Calculated properties

According to MS2, Cu4Sn2BiSb (copper tin bismuth antimonide) (P-6m2, No. 187) (1/1 superlattice) has a D(E) averaged from about 0.4 eV below to about 0.4 eV above E_F of 0.379 states/eV per atom.
According to PBEsol+DMFT, FeCo2Ir2ZnGa2 (P4/mmm, No. 123) (2/2 superlattice) has a theoretical energy band gap of 0.00 eV.
At the PBEsol level, MnFeW2P4 (manganese iron tungsten phosphide) (P-6m2, No. 187) (2/2 superlattice) shows a ΔE_f of -0.57 eV atom⁻¹.
Experimentally, TiSi2 (Fddd) has a band gap of 0 eV (a metal, no gap). At the HSE06 level, C54-titanium disilicide shows a theoretical energy band gap of 0.00 eV.
At the r2SCAN level, intermetallic LaScPd2Ga2 (P-3m1, No. 164) shows a D(E) averaged from about 0.4 eV below to about 0.4 eV above E_F of 0.662 states/eV per atom.
According to PBEsol, intermetallic Cu3Ni3Sn2 (P-6m2, No. 187) (1/1 superlattice) has a D(E) averaged from about 0.4 eV below to about 0.4 eV above E_F of 0.534 states/eV per atom.
According to WC, intermetallic TmCd3 (Pm-3m, No. 221) has a D(E) averaged from about 0.4 eV below to about 0.4 eV above E_F of 2.875 states/eV per atom, a spin polarization P close to the Fermi level of -79.00 % and a largest single-site spin moment (m_max) of 1.273 μB.
At the r2SCAN level, potassium peroxide (Cmce, No. 64) shows a photon energy at which the absorption coefficient reaches 10 μm⁻¹ of 3.817 eV, a spectral reflectance at 589 nm of 5.993 %, a refractive index at 589 nm of 1.648, an optical constant k at λ = 589 nm of 0.000, a refractive index at 193 nm of 1.874 and an optical constant k at λ = 193 nm of 0.153.
According to r2SCAN, Sr4SeSTe2 (Pmm2) (remark: doubtful) has an electron effective mass m* of 0.38 m₀.
According to PBEsol, HfAg (P4/nmm) has a ΔE_f of -0.15 eV atom⁻¹.
At the r2SCAN level, intermetallic Co2Ni (Pnma, No. 62) shows a D(E) averaged from about 0.4 eV below to about 0.4 eV above E_F of 0.869 states/eV per atom, a spin polarization P close to the Fermi level of -71.62 % and a largest single-site spin moment (m_max) of 1.907 μB.
At the r2SCAN level, intermetallic Ta4W2TiAl (P4/mmm, No. 123) (2/2 superlattice) shows a ρ_calc of 14.24 g/cm^3, an average nearest-neighbor distance ⟨d_NN⟩ of 2.791 angstrom, a lattice constant a of 3.290 angstrom, a lattice parameter c of 25.13 angstrom, an average distance between Al and its 14 nearest neighbours of 2.973 angstrom and an average distance between Ti and its 14 nearest neighbours of 3.044 angstrom.
According to rev-vdW-DF2, a two-dimensional structure of indium suboxide (two monolayers stacked with a 180° twist, indium above deeper-lying indium) (remark: doubtful) has an interlayer binding energy of the bilayer of 0.325 J m⁻².
According to SCAN, a two-dimensional structure of ordered AgBr0.5I0.5 (two monolayers stacked with a 180° twist, iodine above silver) has a theoretical energy band gap of 1.60 eV.
Experiment gives ZrO2 (P42/nmc) a Young's modulus of 207 GPa (tetragonal, ceramic). Experiment gives ZrO2 (monoclinic, P21/c) a shear modulus of 96.3 GPa (polycrystal, 298 K). According to PBEsol, tetragonal zirconia has a Hill-averaged shear modulus G_H of 76.91 GPa, a VRH Young's modulus of 203.4 GPa, a C11 of 372.6 GPa, a C12 of 223.3 GPa, a C13 of 65.40 GPa and a C33 of 311.6 GPa.
According to MACE-MPA-0 (machine-learned potential), Cs3Cu2I (cesium copper iodide) (P4/mmm, No. 123) has a cell volume per atom of 45.6 Å³/atom.